PBEsol run on Fe6Co5Ni intermetallic (space group Cmmm), -1% biaxial strain in the (001) plane finished: DOS near E_F (about ±0.4 eV) = 0.946 states/eV per atom, spin polarisation of the electronic states near the Fermi level = -65.77 %, max. atomic spin moment m_s = 2.693 μB, strain energy per atom = 1.100 meV/atom, mean in-plane stress (negative in compression) = -1.544 GPa
rigid-ion Morse (force field) run on SnSi2O6 (space group C2), -0.75% biaxial strain in the (001) plane finished: average volume per atom = 14.6 A^3/atom
GFN1-xTB (tight binding) run on TlTi5Se8 (space group C2/m), at 2 GPa (remark: doubtful: it relaxed to a cell whose proportions differ from the given one's by over 8%) finished: average volume per atom = 19.3 A^3/atom [experiment: TlTi5Se8 (C2/m) at ambient pressure: volume = 21.22 Å³/atom (diffraction)]
PET-OMat-S (machine-learned potential) run on C14 ScOs2, +1% uniaxial strain along [1-100] finished: strain energy per atom = 0.843 meV/atom, uniaxial stress σ (positive in tension) = 1.591 GPa
HSE06 run on vacancy-ordered double perovskite Rb2ZrCl6 finished: theoretical band-gap energy = 4.96 eV
WC run on GeTiO3 (space group Pm-3m) finished: average volume per atom = 11.4 A^3/atom
LDA run on TiZrTe4 (titanium zirconium telluride) (space group P2/m), +1.2% uniaxial strain along [010] (remark: doubtful) finished: DOS near E_F (about ±0.2 eV) = 0.377 states/eV per atom
PBE run on Tl2SnCl6 (thallium tin chloride) (space group Fm-3m), +0.8% biaxial strain in the (110) plane finished: CBM effective mass = 0.56 m_0
PBE+D3(BJ) run on WMoS3Te (space group P-6m2) finished: formation energy from the elements = -0.74 eV atom⁻¹
PBEsol run on NaCuTe (sodium copper telluride) (space group P4/nmm) finished: average volume per atom = 22.0 A^3/atom [experiment: volume = 22.73 Å³/atom (diffraction)]
PBE run on Zn4GeSiO8 (space group I-4), +4.5% uniaxial strain along [100], other dimensions held (remark: doubtful) finished: harmonic average of the effective mass of holes over crystal directions = 4.866 m_0
PBE+D3 run on Ag3Cd3Sn2 (space group Pmm2), +1.5% shear strain between [001] and [100] finished: DOS near E_F (about ±0.2 eV) = 0.312 states/eV per atom